At the LAK level, tin(II) selenide (P3m1) (remark: doubtful: it includes the strain energy of another functional's geometry) shows a ΔEf of -0.34 eV atom⁻¹. Experiment gives SnSe (Pnma) a formation enthalpy of -89.96 kJ/mol.